Computed values

formula, symmetry, case, expt., method, remark, result
trigonal TaSnSe4, #164, biaxially strained by +1.5% in the (0001) plane, -, PBE+D3(BJ), -, out-of-plane strain ε⊥ for the (0001) orientation -0.959 %
In4SeS3, P-6m2, -, -, PBE+D3(BJ), -, energy relative to the P3m1 ordering 0.064 meV atom⁻¹
rhombohedral SrSn2As2, #166, biaxially strained by +1.6% in the (0001) plane, -, r2SCAN, -, softest optical mode frequency at q = 0 (negative if unstable) 58.08 cm⁻¹
tetragonal Ba2ZrSnO6, #123, -, -, PBE, -, cell volume per atom 15.2 A^3/atom
orthorhombic GaAlO3, #31, biaxially strained by -1% in the (001) plane, -, PBEsol, -, cell volume per atom 13.9 A^3/atom
h-scandium nitride, #194, -, ScN (Fm-3m): volume = 10.94 Å³/atom (diffraction), SCAN, -, cell volume per atom 13.3 A^3/atom
tetragonal TiNbCu2, #99, -, -, SevenNet-0 (machine-learned potential), -, cell volume per atom 14.7 A^3/atom
tetragonal NbGeO4, #119, -, -, r2SCAN, -, DOS within ~0.2 eV of EF 0.402 states/eV per atom
orthorhombic V6BC3, #38, -, -, PBEsol, -, DOS within ~0.2 eV of EF 0.505 states/eV per atom
HfNbCr2Mo4, P4/mmm, +2% uniaxial strain along [001], -, r2SCAN, -, mean lateral strain ε_lat -0.543 %
fcc scandium dihydride, -, -, "formation enthalpy = -200 kJ/mol, or -0.691 eV/atom", rev-vdW-DF2, -, formation energy per atom -0.73 eV/atom
monoclinic TaW3Si8, #12, -, -, PBE, -, DOS within ~0.4 eV of EF 0.210 states/eV per atom
cubic Fe15Co, #221, -, -, PBEsol, -, net magnetization 2.15 μ_B/atom
orthorhombic sodium lanthanum titanate (NaLaTi2O6), #38, under +3.6% shear between [010] and [001], -, PBE, doubtful, harmonic mean of the directional hole effective masses 1.323 m₀
rock-salt GeC, Fm-3m, +3% biaxial strain in the (001) plane, -, LAK, -, DOS within ~0.2 eV of EF 0.408 states/eV per atom; mean Fermi velocity ⟨vF⟩ 6.759 10⁵ m/s; E_strain 15.38 meV atom⁻¹; average in-plane stress (σxx + σyy)/2 (tensile > 0) 8.260 GPa
tetragonal barium peroxide, #139, biaxially strained by -1.6% in the (100) plane, unstrained BaO2 (I4/mmm): volume = 16.33 Å³/atom (diffraction), PBEsol, -, cell volume per atom 15.7 A^3/atom
orthorhombic Pb2FeNbO6, #25, -, -, WC, -, net magnetization 0.50 μ_B/atom
orthorhombic tin monosulfide, #62, "ε_[001] = +0.5%, uniaxial", "unstrained SnS (orthorhombic, Pnma): hole mass = 0.95 m_e (density-of-states)", rev-vdW-DF2, -, harmonic mean of the directional hole effective masses 0.302 m₀; E_strain 0.031 meV atom⁻¹; uniaxial stress (tension positive) 0.117 GPa
NaSi2N3, Cmc21, +2.25% shear strain between [100] and [001], -, PBEsol, -, E_strain 1.491 meV atom⁻¹; shear component of the stress tensor 2.001 GPa
tetragonal BaCdPF, #129, biaxially strained by +4.5% in the (001) plane, -, LDA, doubtful, static dielectric constant 21.1
hexagonal titanium aluminide (TiAl), #187, biaxially strained by -1.6% in the (11-20) plane, -, EAM (force field), -, E_strain 3.280 meV atom⁻¹; average in-plane stress (σxx + σyy)/2 (tensile > 0) -1.871 GPa
monoclinic GaInAsSb, #12, -, -, PET-OMAD-S (machine-learned potential), -, formation energy per atom 0.02 eV/atom
rhombohedral H2TaNbS6, #146, -, -, r2SCAN, -, DOS within ~0.2 eV of EF 0.208 states/eV per atom
Sr2PbTi3O9, P4/mmm, at 4 GPa, -, PET-OMat-S (machine-learned potential), -, cell volume per atom 12.1 A^3/atom